| compound | symmetry | system | method | remark | result | expt. |
|---|---|---|---|---|---|---|
| L21 TaCo2Al | - | - | SCAN+rVV10 | doubtful | degree of spin polarisation around E_F 97.76 % | - |
| Y4HfTiIr2Si4 | I-42m | - | DFT-PBEsol | - | degree of spin polarisation around E_F -0.85 % | - |
| MgMoF6 | R-3 | - | TM | - | degree of spin polarisation around E_F 100 %; largest local spin magnetic moment μ_spin 1.706 μ_B | - |
| KFeF3 | Pm-3m | - | r2SCAN+rVV10 | - | degree of spin polarisation around E_F -100 %; largest local spin magnetic moment μ_spin 3.591 μ_B | ordered moment 4.42 μB (for Fe) |
| CoAgCu4 | P4mm | (110)-oriented surface, film 3.7 angstroms in thickness | DFT-r2SCAN | doubtful | degree of spin polarisation around E_F -36.50 % | - |
| Ta2Co6B | Fm-3m | C_{B}, 1-in-4 replacement | r2SCAN+rVV10 | doubtful: the average over energy may be far from the value at the Fermi level itself, and can even change the other way | degree of spin polarisation around E_F -27.47 % | - |
| NbRhNi4 | F-43m | Fe_{Rh}, 1-in-4 replacement | DFT-r2SCAN | - | degree of spin polarisation around E_F -36.56 %; total magnetic moment per cell 9.315 μ_B; largest local spin magnetic moment μ_spin 3.240 μ_B | - |
| YMn2GeSi | I4mm | (100)-oriented surface, film 3.9 angstroms in thickness | DFT-PBEsol | - | degree of spin polarisation around E_F -31.86 %; largest local spin magnetic moment μ_spin 2.801 μ_B | - |
| W2MoVO8 | Cmmm | (010)-oriented surface, film 3.4 angstroms in thickness | DFT-r2SCAN | doubtful | degree of spin polarisation around E_F 7.36 %; largest local spin magnetic moment μ_spin 1.951 μ_B | - |
| MgSn2 | R32 | Mn substituting for Mg, 1 in 8 | DFT (LDA) | - | degree of spin polarisation around E_F -3.33 %; total magnetic moment per cell 3.765 μ_B; largest local spin magnetic moment μ_spin 4.031 μ_B | - |
| TaPd14Cu | P4/mmm | Fe_{Pd} (site 3 of 5), 1-in-28 replacement | DFT-r2SCAN | - | degree of spin polarisation around E_F -7.91 %; total magnetic moment per cell 5.069 μ_B; largest local spin magnetic moment μ_spin 3.638 μ_B | - |
| Ni5Au4 | I4/mmm | - | BEEF-vdW | - | degree of spin polarisation around E_F -45.88 %; largest local spin magnetic moment μ_spin 0.396 μ_B | - |
| Ti2Pd2In | - | film, in (100) orientation,, ca. 11 Å thick, in the ordered crystal's own setting, outermost Pd sites occupied by Ag | DFT-r2SCAN | - | degree of spin polarisation around E_F 5.87 %; largest local spin magnetic moment μ_spin 1.232 μ_B | - |
| CrMn5Fe2 | I4/mmm | neutral Fe-on-Mn antisite (next to 4 Fe and 8 Mn), 32-atom cell | r2SCAN+rVV10 | doubtful | degree of spin polarisation around E_F -37.42 %; total magnetic moment per cell 72.24 μ_B; largest local spin magnetic moment μ_spin 3.570 μ_B | - |
| ZrVSnSe6 | Cm | sheet, 1 layer | HSE06+D3(BJ) | doubtful | degree of spin polarisation around E_F 44.61 % | - |
| Ce2NiGa10 | I4/mmm | - | BEEF-vdW | doubtful | degree of spin polarisation around E_F 62.75 % | - |
| FePt3 | P6_3/mmc | - | HISS | doubtful | degree of spin polarisation around E_F -30.28 % | - |
| Fe6CoPt2Ni | P4mm | (110)-oriented surface, film 5.8 angstroms in thickness | HSEsol | doubtful | degree of spin polarisation around E_F -5.50 % | - |
| Ta2Co3Au2 | R-3m | Co_{i}[0], 28 atoms per supercell | r2SCAN+rVV10 | - | degree of spin polarisation around E_F -14.54 %; total magnetic moment per cell 9.831 μ_B; largest local spin magnetic moment μ_spin 1.617 μ_B | - |
| TiCo5Al4 | P4/mmm | Ti_{Al}[0] (next to 5 Al, 8 Co and 1 Ti), 40 atoms per supercell | DFT-r2SCAN | doubtful | degree of spin polarisation around E_F 44.07 % | - |
| NiCu | Pnma | (100) surface, 10.5 Å film | DFT-HSE06 | doubtful | degree of spin polarisation around E_F -19.38 % | - |
| TaCrGaC | P-3m1 | Si_{C} (next to 6 Cr), 1-in-8 replacement | HISS | - | degree of spin polarisation around E_F 13.15 %; total magnetic moment per cell 24.12 μ_B; largest local spin magnetic moment μ_spin 3.120 μ_B | - |
| Ni2Cu4Al | R3m | - | DFT-PBEsol | doubtful | degree of spin polarisation around E_F -17.70 % | - |
| Sr2FeNiO6 | Fm-3m | - | HLE17 | doubtful | degree of spin polarisation around E_F -47.95 % | - |